compound & space group & system & theory & remark & result & experiment \\
\hline
RbKAuP & Ama2 & S substituting for P, 1 in 8 & GGA-PBEsol & - & calculated largest gap near E_F 0.783 eV; calculated occupied-unoccupied gap 0.000 eV & - \\
Hf₃ZrS₇Se & P3m1, #156 & neutral V(S) defect (site 3 of 7), 36-atom cell & DD-RSH-CAM & doubtful & calculated largest gap near E_F 0.936 eV; total spin moment per cell 0.500 μB; largest atomic spin magnetic moment 0.097 μB & - \\
cubic inverse perovskite Ca₃GeO & - & - & HSE06 & - & calculated largest gap near E_F 0.486 eV; calculated occupied-unoccupied gap 0.486 eV & Ca3GeO (Imma): band gap = 0.8 eV (powder, diffuse reflectance) \\
SrUSe₂O₈ & P1̄, #2 & neutral V(O) defect (site 3 of 8), 24-atom cell & HSE06 & doubtful & calculated largest gap near E_F 2.211 eV & - \\
ZnTe & - & Ga(Zn) defect, 12.5% Ga & HSE06 & - & calculated largest gap near E_F 0.907 eV; calculated occupied-unoccupied gap 0.000 eV & undoped ZnTe (F-43m): band gap = 2.26 eV (bulk) \\
Ca₂Ga₂O₅ & Ima2, #46 & Se(O) defect (6-fold site), 1 in 20 & LDA & - & calculated largest gap near E_F 1.904 eV; calculated occupied-unoccupied gap 1.904 eV & - \\
Cd₂SSe & Pm, #6 & neutral Liᵢ defect, 24-atom cell & GGA-PBEsol & - & calculated largest gap near E_F 0.653 eV; calculated occupied-unoccupied gap 0.000 eV & - \\
In₇NiSe₈ & P3m1, #156 & close pair & HISS & doubtful & calculated largest gap near E_F 1.250 eV & - \\
Cs₂AuSb & Cmcm, #63 & - & HSE06 & - & calculated largest gap near E_F 1.786 eV; calculated occupied-unoccupied gap 1.786 eV & - \\
ScTl₂InBr₆ & R3, #146 & - & HSE06 & - & calculated largest gap near E_F 3.459 eV; calculated occupied-unoccupied gap 3.459 eV & - \\
rock-salt BaO & Fm-3m & - & HSE06 & - & calculated largest gap near E_F 3.328 eV; calculated occupied-unoccupied gap 3.328 eV & band gap = 3.9 eV \\
HfZr₂S₆ & R3̄, #148 & Ta(Hf) defect, 1 in 4 & LDA & - & calculated largest gap near E_F 0.623 eV; calculated occupied-unoccupied gap 0.000 eV & - \\
MgHfTi₂O₇ & C2, #5 & neutral Liᵢ defect, 33-atom cell & r2SCAN+rVV10 & - & calculated largest gap near E_F 3.579 eV; calculated occupied-unoccupied gap 0.700 eV & - \\
In₄P₃As & I2₁2₁2₁, #24 & - & r²SCAN & - & calculated largest gap near E_F 0.780 eV; calculated occupied-unoccupied gap 0.780 eV & - \\
In₅GaSb₆ & P2, #3 & - & LAK & - & calculated largest gap near E_F 0.277 eV; calculated occupied-unoccupied gap 0.277 eV & - \\
Mg₇AuC₁₂ & Cm, #8 & far pair & PBE0 & - & calculated largest gap near E_F 1.923 eV; calculated occupied-unoccupied gap 1.923 eV & - \\
thortveitite (Sc2Si2O7) & C2/m & Ta substituting for Sc, 1 in 6 & LDA & doubtful: the moment doesn't fit the electron count, so bands are partly filled on this k-mesh & calculated largest gap near E_F 3.843 eV; calculated occupied-unoccupied gap 0.000 eV & - \\
wurtzite-derived MgGeN₂ & - & - & HSEsol & - & calculated largest gap near E_F 4.255 eV; calculated occupied-unoccupied gap 4.255 eV & MgGeN2 (Pna21): band gap = 4.28 eV (film, optical transmittance) \\
FrAu₃Se₂ & P3̄m1, #164 & Ag(Au) defect, 1 in 18 & DD-r2SCANH & - & calculated largest gap near E_F 3.330 eV; calculated occupied-unoccupied gap 3.330 eV & - \\
Ga₂SSe₂ & I4₁md, #109 & neutral V(Se) defect, 30-atom cell & GGA-PBEsol & - & calculated largest gap near E_F 1.221 eV; calculated occupied-unoccupied gap 1.221 eV & - \\
GeBi₂Te₄ & R3̄m, #166 & Zr(Bi) defect, 1 in 8 & r2SCAN+rVV10 & - & calculated largest gap near E_F 0.983 eV; calculated occupied-unoccupied gap 0.000 eV & undoped GeBi2Te4 (R-3m): band gap = 0.2 eV \\
Y₃Sc₃In₂N₈ & Pm, #6 & Ge(In) defect (site 1 of 2), 1 in 4 & HSE12 & - & calculated largest gap near E_F 0.772 eV; calculated occupied-unoccupied gap 0.594 eV; total spin moment per cell 1 μB; largest atomic spin magnetic moment 0.323 μB & - \\
Ba₂ZrTiN₄ & P4mm, #99 & O(N) defect (next to 1 Zr), 1 in 16 & WC & doubtful & calculated largest gap near E_F 0.805 eV & - \\
chalcopyrite AgAlTe₂ & - & Cr(Ag) defect, 1 in 8 & HISS & - & calculated largest gap near E_F 2.057 eV; calculated occupied-unoccupied gap 2.057 eV; total spin moment per cell 5 μB; largest atomic spin magnetic moment 4.394 μB & undoped AgAlTe2 (I-42d): band gap = 2.3 eV \\